compound  symmetry  case  measured  method  remark  result
tetragonal SnBe2SiAs4  I-4  +1.6% biaxial strain parallel to (110)  -  HSE06  -  calculated band gap E_g 1.2 eV
tetragonal Nb2S  P4/nmm  -  -  HSE06+D3(BJ)  -  volume per atom 16 Å^3/atom
NbV2Mn3Al6  Imm2  -  -  SCAN+rVV10  -  volume per atom 13 Å^3/atom
monoclinic GaAlIn3Sb5  Cm  -  -  r2SCAN  -  mean nearest-neighbour (NN) distance of gallium for a coordination number of 4 2.681 Å; mean nearest-neighbour (NN) distance of aluminum for a coordination number of 4 2.690 Å
rhombohedral In2CdSiO6  R3  +0.75% biaxial strain parallel to (0001)  -  r2SCAN  without LO-TO splitting  highest phonon wavenumber at q = 0 (without LO–TO splitting) 693 cm⁻¹
monoclinic BiTeS2  C2  -  -  HSE06+D3(BJ)  -  formation enthalpy -0.2 eV/atom
tetragonal Hg2ZnTe3  I-4m2  -  -  PBEsol  without LO-TO splitting  highest phonon wavenumber at q = 0 (without LO–TO splitting) 171 cm⁻¹
tetragonal NiPt2W  I4/mmm  -  -  HISS  -  volume per atom 14 Å^3/atom
orthorhombic ZrHgCu2Se2Te2  Fmm2  +2% biaxial strain parallel to (100)  -  PET-OMat-S (machine-learned potential)  -  E(ε) − E(0) 4.932 meV/atom; average in-plane stress (tensile positive) 1.436 GPa
tetragonal Ga3P2Sb  I-4m2  +2.4% biaxial strain parallel to (001)  -  PBEsol  -  frequency of the lowest Γ-point optical mode (negative values denote imaginary frequencies) 63.15 cm⁻¹; average lattice thermal conductivity at 300 K 20.72 W/(m K); phonon thermal conductivity κ_ph in the plane normal to c at 300 K 24.23 W/(m K); mean phonon thermal conductivity κ_ph at 300 K, excluding phonon-isotope scattering 21.37 W/(m K)
tetragonal SnCuLiMgS4  I-4  +1% biaxial strain parallel to (001)  -  SevenNet-l3i5 (machine-learned potential)  -  volume per atom 22 Å^3/atom
Ta9Sn2Pb  C2/m  -2.4% biaxial strain in the (100) plane  -  HSE03+SOC  -  average DOS within approximately ±0.4 eV of the Fermi level 0.667 states/eV per atom; E(ε) − E(0) 14.10 meV/atom; average in-plane stress (tensile positive) -4.412 GPa
AlAgCu2  P4mm  -  -  optB86b-vdW  -  volume per atom 14 Å^3/atom
B1 PbS  -  -1.5% uniaxial strain parallel to [110]  unstrained PbS (rocksalt, Fm-3m): smallest direct gap = 0.41 eV (300 K, direct)  HSEsol  -  calculated lowest direct band-gap energy E_dir 0.664 eV
hexagonal YHAt2  P63/mmc  -  -  TASK  -  calculated lowest direct band-gap energy E_dir 3.842 eV
rhombohedral CB4Cl6O  R3m  at 1.5 gigapascals  CB4Cl6O (R3m) at ambient pressure: volume = 22.69 Å³/atom (292 K, diffraction)  PET-OMat-S+D3(BJ) (machine-learned potential)  -  volume per atom 19 Å^3/atom
BaRhAl6  P4/mmm  -  -  PBEsol  -  electrical resistivity at 300 K 15 μΩ·cm
tetragonal SnV2  I4/mmm  +1% biaxial strain parallel to (100)  -  PBEsol+DMFT  -  highest long-lived on-site d-electron moment in the paramagnetic (PM) phase 0.234 Bohr magnetons; max. d-shell μ_inst 1.931 Bohr magnetons; mass enhancement m*/m 1.352
ZnSc2O  R3m  on the lattice of MgSc2O  -  HSE06  -  calculated band gap E_g 0.0 eV
beta-cristobalite SiO2  I-42d  -  SiO2 (rutile-type (stishovite), P42/mnm): bulk modulus = 302 GPa (ultrasonic interferometry)  r2SCAN  -  K_0 24 GPa
MgVO3  Cmcm  -  -  rSCAN  -  net magnetic moment μ 0.2 μB/atom
MnCoPtAu  Pmmm  -  -  PET-OMat-S (machine-learned potential)  not the ground state  Debye temperature (elastic) 308.2 K
orthorhombic RhIr3Co2Ta2  Fmmm  -  -  r2SCAN  without LO-TO splitting  highest phonon wavenumber at q = 0 (without LO–TO splitting) 254 cm⁻¹
rhombohedral AlZn3MgLi  R3m  -  -  vdW-DF  doubtful  average DOS within approximately ±0.4 eV of the Fermi level 0.244 states/eV per atom
orthorhombic CuLaCa  Cmcm  -  -  PBEsol  -  Debye temperature (elastic) 172.5 K
NaAlSe2S  Cm  -  -  HSE06  -  calculated band gap E_g 1.1 eV
Na6Ga2As3P  Cm  -  -  AM05  -  electron effective mass m* 0.11 m₀
tetragonal Sr4Sb2O  I4mm  -  -  PBEsol+D3  doubtful  electron effective mass m* 0.18 m₀
rhombohedral RuLaBa2O6  R-3  -0.75% biaxial strain parallel to (0001)  -  SevenNet-0 (machine-learned potential)  not the ground state; without LO-TO splitting  highest phonon wavenumber at q = 0 (without LO–TO splitting) 706 cm⁻¹
cubic In3AlSb4  P-43m  -  -  B3PW91  doubtful: it includes the strain energy of another functional's geometry  mixing energy relative to InSb and AlSb in the F-43m structure 4.646 meV/atom
rhombohedral KRbBr2  R-3m  -  -  LDA  -  ε(0) 5
orthorhombic YCaC4  Cmmm  -  -  PBEsol  -  frequency of the lowest Γ-point optical mode (negative values denote imaginary frequencies) 95.27 cm⁻¹